DFT results

TaZrK2C6 [Fm-3m], on the lattice of K2ZrTaO6; HSE06; calculated bandgap energy: 0.00 eV
Mg2PbZnTe4 [Pm], on the lattice of Mg2HgZnTe4; GLLB-SC; calculated bandgap energy: 0.77 eV
PtNi [R-3m]; BEEF-vdW; calculated bandgap energy: 0.00 eV; vs measured: Pt0.5Ni0.5 (alloy, disordered fcc, Fm-3m): band gap 0 eV (a metal, no gap)
CH3F [P21/c], at 2 GPa; LDA (remark: doubtful: the cells may differ in a second way, such as a distortion that only some of them made, so their differences needn't come from the stated change); calculated bandgap energy: 6.41 eV
RhIr3Nb4 [Pmmm]; HSE06; calculated bandgap energy: 0.00 eV
Sb2AlP2As [I4/mmm]; HSE06; calculated bandgap energy: 0.00 eV
ordered PbCdSe0.5Te1.5 [I4/mmm], on the lattice of Sn2Cd2SeTe3; PBEsol; calculated bandgap energy: 0.00 eV
ordered MgSn0.5Ge0.5P2 [I-4]; HSE03; calculated bandgap energy: 2.11 eV
ordered Cd0.25Zn0.75O [R-3m], +2% biaxial strain in the (0001) plane; HSE06; calculated bandgap energy: 1.80 eV; vs measured: Cd0.25Zn0.75O (alloy, P63mc): band gap 2.46 eV (film, near-band-edge luminescence)
PtBa2O2F2 [I4/mmm], -3.6% biaxial strain in the (110) plane, other dimensions held; PBEsol; calculated bandgap energy: 0.00 eV
IrRh2CoAl4 [R-3m]; HSE06; calculated bandgap energy: 0.00 eV
Ga5Mn2Hf [I4/mmm], spins alternating (100) planes; PBEsol; calculated bandgap energy: 0.00 eV
YbRuS3 [Pnma]; HSE06; calculated bandgap energy: 0.00 eV
Ga4Fe5Si [P4/mmm]; PBEsol+DMFT; calculated bandgap energy: 0.00 eV
Ag3ZnCd6Sr [Amm2]; HSE06; calculated bandgap energy: 0.00 eV
SbInPAs [R3m], at 1 GPa; HSE06; calculated bandgap energy: 0.00 eV
ordered MnAl0.5Ga0.5Ge [Imma], no spin; HSE06; calculated bandgap energy: 0.00 eV
TiZr2S5Se [Cm], -2.25% biaxial strain in the (001) plane; r²SCAN+rVV10; calculated bandgap energy: 0.50 eV
ordered SnS1.5Se0.5 [P-1], -2.4% biaxial strain in the (001) plane; HSE06+D3(BJ); calculated bandgap energy: 1.35 eV
Fe4Pt3 [R3]; HSE06; calculated bandgap energy: 0.00 eV
NaSbO3 [Cmcm]; PBEsol; calculated bandgap energy: 1.00 eV; vs measured: NaSbO3 (ilmenite, R-3): band gap 3.6 eV
InCs2H5 [P4/mmm], -1% uniaxial strain along [110]; r²SCAN; calculated bandgap energy: 1.98 eV
Sn3Cu2Ag2Pd5 [Imm2], +2.4% uniaxial strain along [001], other dimensions held; HISS; calculated bandgap energy: 0.00 eV
Sc3Au2In [P4/mmm]; HSE12s; calculated bandgap energy: 0.00 eV